Within r2SCAN+rVV10, LaMnC (P4/nmm) is found to have a volume per atom of 17.4 A^3/atom.
Cu2ZrF8 (I222, no. 23) was studied in r2SCAN, where its volume per atom equals 12.6 A^3/atom.
Within r2SCAN+rVV10, a random mixed crystal of Bi1.917Ir0.083Te3 (R-3m, no. 166) is found to have a volume per atom of 34.6 A^3/atom.
Within r2SCAN, a random mixed crystal of Sc0.233Y0.767S (Fm-3m, no. 225) is found to have a volume per atom of 20.3 A^3/atom.
Within r2SCAN, a random mixed crystal of Au0.254Al0.746 (Fm-3m, no. 225) is found to have a volume per atom of 16.1 A^3/atom.
Within r2SCAN+rVV10, a random mixed crystal of Te0.867S0.133 (P3_121, no. 152) is found to have a volume per atom of 33.0 A^3/atom.
ordered Mg0.5Cd0.5Te (Pmn2_1, no. 31) was studied in r2SCAN+rVV10, where its volume per atom equals 34.0 A^3/atom.
Sc3SeBr7 (P3m1, no. 156) was studied in r2SCAN+rVV10, where its volume per atom equals 28.7 A^3/atom.
Within r2SCAN+rVV10, ThHTeI (R3m) is found to have a volume per atom of 28.4 A^3/atom.
Ti3Se4 (C2/m) was studied in r2SCAN, where its volume per atom equals 20.2 A^3/atom.
Within r2SCAN, a random mixed crystal of Ir0.492Au0.508 (Fm-3m, no. 225) is found to have a volume per atom of 15.8 A^3/atom.
PaO2Br (Cmcm, no. 63) was studied in r2SCAN+rVV10, where its volume per atom equals 21.3 A^3/atom.
Within r2SCAN, Ba2Cu2FeF12 (P-1) is found to have a volume per atom of 13.3 A^3/atom.
When PtTe2 (P-3m1) is measured, the volume is 24.43 Å³/atom (diffraction). Within r2SCAN+rVV10, PtTe2 (P-3m1) is found to have a volume per atom of 25.0 A^3/atom.
A random mixed crystal of Y0.5Gd0.5TiO3 (Pnma, no. 62) was studied in r2SCAN+U, where its volume per atom equals 11.7 A^3/atom.
Within r2SCAN+rVV10, TaPtTe5 (Cmcm) is found to have a volume per atom of 28.2 A^3/atom.